## monoclinic Mo₃ReS₆Te₂ (Cm), pressure: 6 GPa
r²SCAN+D3(BJ) results
theoretical band gap: 0.0 eV

## Zr4CoGa3 (Pmm2)
r2SCAN results
theoretical band gap: 0.0 eV

## Cs<sub>2</sub>PbBr<sub>4</sub> (C2/m), on the lattice of Rb2PbBr4
PBE0 results
theoretical band gap: 4.5 eV

## CaGeH<sub>6</sub> (R-3)
PBEsol results
remark: doubtful: the gap is so narrow that the bands may be crossed or inverted
theoretical band gap: 0.0 eV

## Mn<sub>2</sub>Ni<sub>2</sub>PdCu (I4/mmm), I4/mmm order with 67% unlike pairs
r2SCAN results
theoretical band gap: 0.0 eV

## K<sub>2</sub>HgF<sub>6</sub> (Fm-3m)
LDA results
theoretical band gap: 0.0 eV

## Ti<sub>4</sub>CrN<sub>4</sub> (I4/m), +3.6% biaxial strain in the (001) plane
r2SCAN results
theoretical band gap: 0.0 eV

## BaMgAg<sub>5</sub>P<sub>2</sub> (P4/mmm)
HSE06 results
theoretical band gap: 0.0 eV

## La<sub>3</sub>Pd<sub>4</sub>Ag<sub>4</sub> (Immm)
HSE06 results
theoretical band gap: 0.0 eV

## WInO4 (P-3m1), -3% biaxial strain in the (10-10) plane, other dimensions held
r²SCANh results
theoretical band gap: 4.6 eV

## Ba<sub>3</sub>Mn<sub>2</sub>O<sub>5</sub> (Immm)
HSE06 results
theoretical band gap: 0.0 eV

## Ca<sub>3</sub>SiO (Imma), -2% uniaxial strain along [100]
mBJ results
theoretical band gap: 0.5 eV
measured: unstrained Ca3SiO (Imma): band gap = 0.87 eV (powder, diffuse reflectance)

## Li<sub>2</sub>CdPbO<sub>4</sub> (P2/m)
PBEsol+D3(BJ) results
theoretical band gap: 0.6 eV

## Al<sub>6</sub>N<sub>5</sub>As (R3), -0.5% biaxial strain in the (0001) plane
DD-RSH-CAM results
theoretical band gap: 3.6 eV

## Cu<sub>2</sub>GaVS<sub>4</sub> (I-4)
r2SCAN results
theoretical band gap: 0.8 eV

## In<sub>2</sub>ZrC (P6<sub>3</sub>/mmc)
PBEsol results
theoretical band gap: 0.0 eV